crystal & space group & system & theory & remark & result & experimental value \\
\hline
CaIrO3-type MgSiO3 & - & - & GGA-PBEsol & - & Debye characteristic temperature from elastic data 899.3 K & MgSiO3 (enstatite, Pbca): Debye temperature = 719 K \\
BaInCuS3 & No. 63 & - & GGA-PBEsol & - & photon energy at which the absorption coefficient reaches 10 μm⁻¹ 1.764 eV; R(589 nm) 26.59 %; n at 589 nm 3.001; Im(ñ) at 589 nm 0.586; n at 193 nm 2.089; Im(ñ) at 193 nm 2.133 & - \\
Sc4N & No. 64 & - & TM & - & atomic volume 19.5 Å3/atom & - \\
delta-Al3Ni2 & P-3m1 & +3% shear strain between [1-100] and [11-20] & r2SCAN meta-GGA & - & theoretical energy gap 0.00 eV & - \\
CeFeGe2 & No. 63 & - & DFT-LDA & - & atomic volume 17.3 Å3/atom & - \\
Mg2Si & No. 225 & ε_[111] = +2.4%, uniaxial & GLLB-SC & - & theoretical lowest direct bandgap 2.366 eV & unstrained Mg2Si (Fm-3m): smallest direct gap = 2.17 eV (roughly, at 77 K, by reflectivity) \\
Co3Pd & No. 59 & - & HSE06 hybrid DFT & doubtful: it includes the strain energy of another functional's geometry & formation energy from the elements -0.10 eV/atom & - \\
IrPt2Ge4 & No. 12 & - & PET-OMAD-S (machine-learned potential) & - & formation energy from the elements -0.41 eV/atom & - \\